{"formula": "B11 ZrAg", "sg": "P4/nmm", "case": "+3.6% uniaxial strain along [110]", "lab value": "unstrained ZrAg (P4/nmm): volume = 19.85 Å³/atom (diffraction)", "xc": "r²SCAN", "volume [Å³/atom]": 20.3}